First-principles data

- GeCu2O4 (space group C2/c), +1.2% strain applied along the [100] axis: r2SCAN+D3(BJ) maximum atom-resolved spin moment 0.687 μ_B [lab value: GeCu2O4 (I41/amd): ordered moment 0.89 μB (for Cu, roughly, at 2 K, by neutron diffraction, on a powder)]
- VMn2O4 (space group C2/m), in the Zn2VO4 lattice: HISS maximum atom-resolved spin moment 4.105 μ_B